DFT results

Crystal; Symmetry; System; Method; Remark; Result; measured
ScAuSi; P-6m2; -0.5% biaxial strain in the (0001) plane; PBEsol; -; volume 17.2 Å³/atom; unstrained ScAuSi (P-6m2): volume 17.42 Å³/atom (diffraction)
Zr3Nb3C4; P3m1; -; LDA; -; energy of formation -0.57 eV/atom; -
GaN₄Sc₂Y; I4/mmm, #139; -; mBJ; -; hole mass (harmonic mean over directions) 0.494 m_e; -
Ba₂O₆SnZr; P4/mmm, #123; -0.5% isotropic strain within the (001) plane; HSE06@PBE; -; calculated smallest direct gap 4.333 eV; unstrained BaZr0.5Sn0.5O3 (alloy, Pm-3m): band gap 4.2 eV (UV-vis diffuse reflectance at room temperature)
AlAsIn₂Sb₂; Imm2, #44; -4.5% isotropic strain within the (001) plane; PBE; -; volume 30.4 Å³/atom; -
CdMgS₄Zn₂; Cm, #8; -; HSE06@PBE; -; calculated smallest direct gap 3.081 eV; -
ordered Hf₀.₅Ti₀.₅S₂; P4̄m2, #115; -; GW (G₀W₀@PBE); -; calculated smallest direct gap 1.058 eV; -
Cu₆GaSn; Pmm2, #25; +0.8% isotropic strain within the (001) plane; PET-OMAD-S (machine-learned potential); -; "energy relative to the unstrained cell 0.839 meV/atom; mean in-plane stress, positive in tension 1.314 GPa"; -
Zn2PI; R3m; -; r2SCAN; -; calculated band gap 1.34 eV; -
Al₂Cu₆GaIn₃O₁₂; P3̄1m, #162; -; PET-OMat-S (machine-learned potential); -; volume 12.4 Å³/atom; -
LiS₂Sc; P3m1, #156; +0.5% isotropic strain within the (0001) plane; optB86b-vdW; -; calculated band gap 0.77 eV; -
LiAu3; I4/mmm; +2.25% biaxial strain in the (001) plane, other dimensions held; PBEsol; -; "density of states within about 0.2 eV of the Fermi level 0.266 states/eV per atom; mean Fermi velocity 10.06 10⁵ m/s"; -
MoS₈Ta₂W; Cm, #8; strained +4.5% in shear between [010] and [100]; PBE+D3(BJ); -; calculated band gap 0.00 eV; -
PbSiCSn; Cm; -; PET-OMat-S (machine-learned potential); -; energy of formation 0.44 eV/atom; -
ilmenite CdO₃Sn; R3̄, #148; -; PBEsol; -; energy relative to the C2/m structure -96.35 meV/atom; -
β′-AgCd; -; -; r2SCAN; doubtful; mean Fermi velocity 15.11 10⁵ m/s; -
GaIn₃Se₂Te₂; F222, #22; +1% isotropic strain within the (100) plane; PET-OMat-S (machine-learned potential); -; volume 31.0 Å³/atom; -
CuPd₃; Cmmm, #65; -0.8% isotropic strain within the (001) plane; PBE; -; volume 14.5 Å³/atom; -
BrCl₂K₃; P3̄m1, #164; -; PBE; -; volume 29.6 Å³/atom; -
AsMn₂Na₂P; P4mm, #99; (001)-layered antiferromagnetic order; PBEsol; -; "density 4.309 g/cm³; mean distance to the nearest neighbour 2.502 Å"; -
Al₂Zn; I4/mmm, #139; under 4 GPa pressure; PET-OMat-S (machine-learned potential); -; lowest optical phonon at the zone centre (negative if imaginary) 119.0 cm⁻¹; -
PSc; P6₃/mmc, #194; -; PBE; -; density of states within about 0.2 eV of the Fermi level 0.149 states/eV per atom; -
HfMg₄N₄; P4̄3m, #215; -; GW (G₀W₀@PBE); -; calculated band gap 3.17 eV; -
AuBiS₂; Amm2, #38; -; vdW-DF-C09; -; "density of states within about 0.2 eV of the Fermi level 0.217 states/eV per atom; mean Fermi velocity 7.379 10⁵ m/s"; -